Computed values

r²SCAN run on Ca9Fe2N8 [C2/m] finished: volume = 17.1 A^3/atom
r2SCAN+rVV10 run on Ca4S3 [R-3m] finished: volume = 25.7 A^3/atom
r2SCAN+U run on In3CrO6 [R-3] finished: volume = 12.2 A^3/atom
r²SCAN run on As4Cd2SiSn [I-4, #82] finished: volume = 26.1 A^3/atom
r²SCAN run on AgLaOSe [P4/nmm, #129] finished: volume = 20.1 A^3/atom
r2SCAN+rVV10 run on BaBiFZn [P4/nmm, #129] finished: volume = 24.6 A^3/atom
r2SCANh run on thortveitite-type magnesium pyroarsenate [C2/m, #12] finished: volume = 11.7 A^3/atom [experiment: volume = 11.77 Å³/atom (diffraction)]
r²SCAN run on trigonal Cr5S6 finished: volume = 16.6 A^3/atom [experiment: volume = 16.21 Å³/atom (diffraction)]
r²SCAN run on InNaS2 [R-3m, #166] finished: volume = 21.0 A^3/atom [experiment: volume = 20.76 Å³/atom (diffraction)]
r²SCAN run on Hf3InN2 [P63/mmc, #194] finished: volume = 14.9 A^3/atom
r2SCAN+rVV10 run on AgCa2F8La [I4/mmm, #139] finished: volume = 14.4 A^3/atom
r²SCAN run on CoSc4Zn3 [P4/mmm, #123] finished: volume = 17.8 A^3/atom
r²SCAN run on BiPt2Te3 [P-3m1, #164] finished: volume = 26.0 A^3/atom
r2SCAN+U run on Cr3NaO8 [C2/m, #12] finished: volume = 13.1 A^3/atom
r²SCAN run on ordered Zr0.5Ti0.5N [P4/mmm, #123] finished: volume = 10.9 A^3/atom
r²SCAN run on O5Sc2Ti [Cmc21, #36] finished: volume = 12.5 A^3/atom